Calculated properties

r2SCAN+rVV10 predicts that tellurium disulfide (C2) (remark: the crystal is unstable) has an energy released on O2 uptake of 3.68 eV per molecule. r²SCAN predicts that Li2YScO4 (I-4m2) has a volume per atom of 11.4 Å³/atom. PBE gives ScSnSe2Cl (Pnma) (no spin) a volume per atom of 28.8 Å³/atom. DD-RSH-CAM with spin-orbit coupling predicts that Na6BiH2Br (Fm-3m) has a theoretical E_g^dir − E_g (DD-RSH-CAM) of 0.00 eV. PBE with independent particles and HSE06's gap, at long wavelengths predicts that monoclinic terbium(III) oxide (gap: HSE06, wavelength: 589, thickness: 500) has an index of refraction n(λ → ∞) at the independent-particle level of 2.01 and a zero-frequency birefringence at the independent-particle level of 0.040. Experiment gives Tb2O3 (Ia-3) a refractive index of 1.964 (at 589 nm, only one index listed). HSE06 predicts that Rb3TiS3Br (P6_3) has a theoretical bandgap energy of 1.76 eV. r2SCAN+rVV10 predicts that CuZn2GaSe4 (P-42c) has a theoretical bandgap energy of 0.86 eV. PBEsol predicts that KNaAg2(CO3)2 (Cm) has a net magnetic moment μ of 0.00 μB/atom. r²SCAN predicts that rubidium hexafluoroiridate(V) (R-3) has a volume per atom of 15.8 Å³/atom. r²SCAN predicts that SrCaAl4O8 (Imm2) has a theoretical density of 3.40 g/cm3, an energy relative to competing phases of 6 meV/atom and an atomization energy per atom of 6.25 eV atom⁻¹. r2SCAN+rVV10 predicts that UO2F (P2_1/m) has a theoretical bandgap energy of 0.98 eV. HSE06 gives tin(II) bromide (Pnma) a theoretical minimum direct band gap of 3.52 eV. As measured, it has a band gap of 3.5 eV (single crystal, 300 K, optical absorption). HSE06 predicts that LiSbSe2 (P-3m1) has a theoretical bandgap energy of 1.04 eV. PBEsol+DMFT at 600 K, paramagnetic gives Ba2FeReO6 (P63mc) (double counting: following, kelvin: 600) a DMFT bandgap E_g in the PM phase of 0.0 eV, a maximum single-axis long-lived local moment of the paramagnetic phase from DMFT of 4.7 Bohr magnetons and a highest DMFT-calculated instantaneous local moment along the quantization axis of 4.69 Bohr magnetons. r²SCAN gives SiPO3N (R3) an enthalpy of formation of -2.10 eV atom⁻¹. r²SCAN predicts that KLiS (P4/nmm) has a shear modulus of elasticity of 19.1 GPa and a Young's modulus of 47 GPa.